Computed values

natrotantite (Na2Ta4O11); DFT (r2SCAN); computed band gap 4.01 eV; vs observed: band gap 4.3 eV (powder)
BaAg2O4 [I41/a]; r2SCAN+U; formation energy -1.16 eV/atom
tetragonal Hf5Re4Cu [P4/mmm]; DFT (r2SCAN); volume 17.4 Å³/atom
tetragonal Ba5OS4 [I4]; DFT (r2SCAN); density 4.45 g/cm³; energy above competing phases 60 meV/atom; cohesive energy 4.91 eV/atom
hexagonal Ta2MnFe3 [P63/mmc]; DFT (r2SCAN); density 12.01 g/cm³; energy above competing phases 28 meV/atom; cohesive energy 5.58 eV/atom; states at Fermi level 0.77 per eV per atom
hexagonal Ba3ZrTi2O9 (10-10) surface [P63/mmc]; DFT (r2SCAN); ionization energy 5.09 eV
tetragonal CaAl4 [I4/mmm]; DFT (r2SCAN); density 2.35 g/cm³; energy above competing phases 1 meV/atom; cohesive energy 3.52 eV/atom; states at Fermi level 0.29 per eV per atom; vs observed: CaAl4 (phase not stated): density 2.33 g/cm³ (X-ray density)
sinoite (disilicon dinitride oxide); HSE06 with spin-orbit coupling where it matters, over all directions; mean electron effective mass 0.48 m_e
tetragonal YIn(AsO4)2 [I-4m2]; B3LYP; formation energy -1.99 eV/atom
tetragonal Pd8Si (101) surface [I4/mmm]; DFT (r2SCAN); surface energy 1.52 J/m2
cubic Hf2OsIr (331) surface [Fm-3m]; r2SCAN+rVV10; surface energy 2.39 J/m2
VAgAl [P4/nmm]; DFT (PBEsol); formation energy -0.17 eV/atom
triclinic Gd3Sc2Al3O12 [P1]; DFT (r2SCAN); density 6.48 g/cm³; energy above competing phases 70 meV/atom; cohesive energy 6.84 eV/atom; vs observed: Gd3Sc2Al3O12 (Ia-3d): density 5.822 g/cm³ (single crystal)
tetragonal HoZrSb [I4/mmm]; r2SCAN+rVV10; formation energy -0.94 eV/atom
monoclinic lithium zirconium oxide [C2/c]; a fit to the RPA's screening (on r2SCAN's bands); inverse range of the screening 1.41 Å⁻¹
monoclinic Ca7TiIr16O48 [C2/m]; DFT (r2SCAN); computed band gap 0.28 eV
Zr2GeN [P63/mmc], dilute Rh solute; DFT (r2SCAN); heat of solution of Rh on Ge's site -0.18 eV; heat of solution of Rh on Ge's site at saturation 1.08 eV; change of volume by one atom of Rh on Ge's site 0.2 Å³
orthorhombic BaCaSn (112) surface [Pnma]; DFT (r2SCAN); surface energy 0.65 J/m2
coesite (silicon(IV) oxide); DFT (r2SCAN); volume 11.5 Å³/atom; vs observed: volume 11.38 Å³/atom (diffraction)
rhombohedral K2Ta4O11 [R-3c]; hybrid DFT (HSE06); computed least direct gap 5.05 eV
tetragonal Sc2Zr3Ge4 (100) surface [P41212]; DFT (r2SCAN); work function 3.90 eV
Hf3NbO [Pm-3m]; r2SCAN+rVV10; volume 17.4 Å³/atom
orthorhombic NdB [Cmcm]; r2SCAN+D4; formation energy -0.39 eV/atom
orthorhombic BaGdAgTe3 [Cmcm]; r2SCAN+rVV10; bulk modulus 40 GPa
PtSnSb [P2/m]; DFT (r2SCAN); shear modulus 36 GPa; Young's modulus 96 GPa
tetragonal CaCu2Si2 (101) surface [I4/mmm]; DFT (r2SCAN); surface energy 1.29 J/m2
tetragonal SrCa15Ge16N32 [I-4]; r2SCANh; formation energy -0.79 eV/atom
Ag2Al13 [P-1], (-113) surface; DFT (r2SCAN) (remark: on (−113), nearest to Al); barrier to splitting gaseous H2 in r2SCAN 1.093 eV; transition-state energy for splitting H2 in r2SCAN 1.09 eV
orthorhombic HfCoAs [Pnma]; hybrid DFT (HSE06); computed band gap 0.00 eV
alpha-silver antimony disulfide [C2/c]; r2SCAN+rVV10; mean electron effective mass 0.73 m_e
cubic Mn2VGe (110) surface [Fm-3m]; RPBE (remark: relaxed again to a volume 12% smaller than its try's); adsorption energy of N by RPBE -1.53 eV
tetragonal TmCoSi [P4/nmm]; DFT (r2SCAN); volume 16.6 Å³/atom